DFT results

- trigonal BaNiPoO$_6$ [P312]: r2SCAN+rVV10 magnetic moment 0.00 μB per atom
- T1-Mo$_5$Si$_3$: r2SCAN+rVV10 magnetic moment 0.00 μB per atom
- rhombohedral TaTeSe [R3m]: optB86b-vdW magnetic moment 0.00 μB per atom
- orthorhombic InOCl [Pmmn]: HSE06+D3 magnetic moment 0.00 μB per atom
- monoclinic Li$_3$SbO$_4$ [P2/c]: r2SCAN magnetic moment 0.00 μB per atom
- L1₀-ordered AgAu: r2SCAN magnetic moment 0.00 μB per atom
- orthorhombic Li$_3$MgAlTe$_2$S$_2$ [Pnma]: r2SCAN magnetic moment 0.00 μB per atom
- triclinic BiCuW$_2$O$_8$ [P$\bar{1}$]: r2SCAN+rVV10 magnetic moment 0.00 μB per atom
- tetragonal Y$_3$InZrN$_4$ [P4/nmm]: r2SCAN magnetic moment 0.00 μB per atom
- Cr3Si-type Mo$_3$Si: r2SCAN magnetic moment 0.00 μB per atom
- monoclinic AlTe$_2$ [C2/m]: optB88-vdW magnetic moment 0.00 μB per atom
- orthorhombic Cr$_3$B$_4$ [Immm]: PBE magnetic moment 0.00 μB per atom
- orthorhombic CaNiSiH [Pnma]: r2SCAN+rVV10 magnetic moment 0.00 μB per atom
- tetragonal ordered Be$_3$Te$_2$I$_{1.5}$Br$_{0.5}$ [I$\bar{4}$2d]: r2SCAN+rVV10 magnetic moment 0.00 μB per atom
- Tl2CdO2Cl4 [P21/m]: r2SCAN+rVV10 magnetic moment 0.00 μB per atom
- Ni2IrZn2 [C2/m]: r2SCAN (remark: the magnetic order is undecided) magnetic moment 0.16 μB per atom
- monoclinic Sr$_2$SiSe$_4$ [P2$_1$]: r2SCAN+rVV10 magnetic moment 0.00 μB per atom
- orthorhombic Li$_4$TeCl$_2$ [Fddd]: r2SCAN+D4 magnetic moment 0.00 μB per atom
- cubic TiRh$_3$H [Pm$\bar{3}$m]: r2SCAN+rVV10 magnetic moment 0.00 μB per atom
- hexagonal LaCuSi [P6$_3$/mmc]: PBEsol magnetic moment 0.00 μB per atom
- Sr2CoFeO6 [I4/mmm]: r2SCAN+U magnetic moment 0.70 μB per atom; vs expt.: SrFe0.5Co0.5O3 (alloy, Pm-3m): saturation moment per atom 0.604 μB
- hexagonal KCdPO$_4$ [P6$_3$]: r2SCAN magnetic moment 0.00 μB per atom
- trigonal NaMgAlF$_6$ [P312]: r2SCAN magnetic moment 0.00 μB per atom
- NdNi2Sn2 [I4/mmm]: r2SCAN (remark: 4f moments left out) magnetic moment 0.00 μB per atom